Simulation summary

trigonal Cu₂C₂N₂SeS (space group P3m1)
functional: vdW-DF3-opt1
theoretical energy band gap: 1.70 eV

tetragonal Zr₅In₂Ge (space group I4/mmm), lattice parameters set to Zr₅In₂Sn values
functional: r2SCAN
theoretical energy band gap: 0.00 eV

tetragonal GeSnC (space group I-4m2)
functional: PBEsol
theoretical energy band gap: 0.00 eV

trigonal Nb₄IrRhAl₆ (space group P-3m1)
functional: r2SCAN
theoretical energy band gap: 0.00 eV

InBrF (space group C2/m)
functional: evGW0@PBEsol
theoretical energy band gap: 3.76 eV

FeRhPt (space group P4/nmm)
functional: r2SCAN
theoretical energy band gap: 0.00 eV

orthorhombic Pt₁₀InPb (space group Pmmm)
functional: PBEsol
theoretical energy band gap: 0.00 eV

Ca2Ni2O5 (space group P4/mmm), +3.6% biaxial strain in the (110) plane, other dimensions held
functional: HSEsol
remark: doubtful
theoretical energy band gap: 0.79 eV

monoclinic ZrTaSn₂S₈ (space group P2/m), (100) in-plane biaxial strain of +1.2%
functional: rev-vdW-DF2
theoretical energy band gap: 0.00 eV

orthorhombic Ag₂ZnGeSe₃Te (space group Ama2)
functional: mTASK
theoretical energy band gap: 0.00 eV

monoclinic Pb₂Sn₆Se₇S (space group Cm), (010) in-plane biaxial strain of -1%
functional: HSE06
theoretical energy band gap: 0.86 eV

orthorhombic PbSn₂MgTe₄ (space group Pmm2)
functional: HSE06
theoretical energy band gap: 0.26 eV

tetragonal Cu₈Co (space group I4/mmm)
functional: PBEsol+DMFT
theoretical energy band gap: 0.00 eV

orthorhombic In₅AlP₃Sb₃ (space group Amm2), under uniaxial strain of +2.4% in the [010] direction, other dimensions fixed
functional: r2SCAN
theoretical energy band gap: 0.00 eV

trigonal Hg₃Zn₃Se₄Te₂ (space group P3m1), under uniaxial strain of -4.5% in the [0001] direction, other dimensions fixed
functional: HSE06
theoretical energy band gap: 0.70 eV

cubic PtSbS (space group P2₁3)
functional: WC
theoretical energy band gap: 0.00 eV
measured: band gap = 0 eV (a metal, no gap)

monoclinic BiVSe₄ (space group C2/m)
functional: HSE06+D3(BJ)
theoretical energy band gap: 0.00 eV

Ir (iridium), applied [110]–[001] shear of +3%
functional: HSE06
theoretical energy band gap: 0.00 eV
measured: unstrained Ir (Fm-3m): band gap = 0 eV (a metal, no gap)

Pb2FeMoO6 (space group I4/m)
functional: PBEsol+SOC
theoretical energy band gap: 0.00 eV

tetragonal W₅Si₃ (pentatungsten trisilicide) (space group I4/mcm), (110) in-plane biaxial strain of +0.8%
functional: HSE06
theoretical energy band gap: 0.00 eV
measured: unstrained W5Si3 (I4/mcm): band gap = 0 eV (a metal, no gap)

antifluorite rubidium oxide, at 0.5 gigapascals
functional: evGW@r2SCAN
theoretical energy band gap: 3.59 eV

monoclinic C₆H₂Cl₂O₄ (space group P2₁/c), (001) in-plane biaxial strain of +1%
functional: r2SCAN+D3(BJ)
theoretical energy band gap: 1.19 eV

Cs2PbF6 (space group Fm-3m), on the lattice of Cs2SnF6
functional: HSE06
theoretical energy band gap: 5.83 eV

C3H7NO2 (space group P-1)
functional: DD-PBE0
theoretical energy band gap: 10.01 eV

monoclinic Ni₂CuSe₆ (space group C2/m), uniaxial strain ∥ [010]: +2%
functional: HSE12
theoretical energy band gap: 0.00 eV

orthorhombic NbIr₂ (space group Cmcm)
functional: HSE06
theoretical energy band gap: 0.00 eV

rhombohedral C₄Cl₃CoO₄Si (space group R3), uniaxial strain ∥ [11-20]: -1.5%
functional: HSE06+D3
theoretical energy band gap: 5.42 eV

rhombohedral Hf₃ZrO₈ (space group R-3m)
functional: PBEsol
theoretical energy band gap: 3.53 eV

rhombohedral Na₄ZnP₂ (space group R-3m), lattice parameters set to Na₄ZnAs₂ values
functional: HSE06
theoretical energy band gap: 1.40 eV

tetragonal V₂MnRu₃ (space group P4/mmm)
functional: r2SCAN
remark: not the ground state
theoretical energy band gap: 0.00 eV

wolframite nickel tungstate, magnetic moments in a 90° spiral
functional: HSE06
theoretical energy band gap: 3.74 eV
measured: NiWO4 (wolframite, P2/c): band gap = 2.97 eV

tetragonal AlB₄N₅ (space group I-4m2), (100) in-plane biaxial strain of -1%
functional: GFN1-xTB (tight binding)
theoretical energy band gap: 2.27 eV